DFT results

| formula | symmetry | method | atomic volume [Å³ per atom] | experiment |
|---|---|---|---|---|
| MgNb2B6 | P6/mmm | r2SCAN | 9.4 | - |
| FIrO | Pmn2_1 | r2SCAN | 11.5 | - |
| NaBeP | P4/nmm | LAK | 15.5 | - |
| Ba3Cl2In2S5 | Amm2 | r²SCAN+rVV10 | 28.3 | - |
| GeScSe3 | R-3 | r²SCAN+rVV10 | 24.8 | - |
| BaZr2N3I | P4/nmm | r²SCAN+rVV10 | 19.7 | - |
| barium tetrafluoroborate | C2/m | r2SCAN | 12.6 | volume 12.61 Å³/atom (200 K, diffraction) |
| Na2Fe2MoO5 | C2 | r²SCAN+U | 10.9 | - |
| La2O8SbTa | Cm | HSE06 | 13.6 | - |
| Cr3TeCl7 | P3m1 | r²SCAN+rVV10 | 23.5 | - |
| O3SbTl | P-3 | r²SCAN+rVV10 | 18.8 | O3SbTl (P6322): volume 17.40 Å³/atom (diffraction) |
| N3OU5 | P3m1 | r2SCAN | 14.9 | - |
| Cl6FeNb | C2 | r²SCAN+U | 26.6 | - |
| AcO3V | Pm-3m | r²SCAN+U | 12.6 | - |
| cobalt oxyhydroxide | Pmn2_1 | r2SCAN | 6.8 | CoO(OH) (P63/mmc): volume 7.77 Å³/atom (diffraction) |
| KTlI2 | Cmm2 | r2SCAN | 52.7 | - |
| A-site-ordered perovskite Cu3DyMn4O12 | - | r2SCAN | 9.4 | - |
| FeMnO2 | Pnma | r²SCAN+U | 12.3 | - |
| HfMoNV | P4/nmm | r2SCAN | 13.3 | - |
| La3Cr3O8 | Pmmm | r2SCAN | 12.3 | - |
| Li3WO3F3 | Cm | r²SCAN+rVV10 | 10.7 | - |
| NdPt3Si2 | Imma | r2SCAN | 17.3 | - |
| thallium selenite | C2/m | r²SCAN+rVV10 | 20.2 | - |
| ordered W0.75Mo0.25Al | P4mm | PBE | 15.6 | - |